HgC4N2H4Cl2 (Imma): calculated and measured properties

Volume: calculated: r²SCAN+rVV10 12.83 Å³/atom | expt.: 13.50 Å³/atom (293 K, diffraction)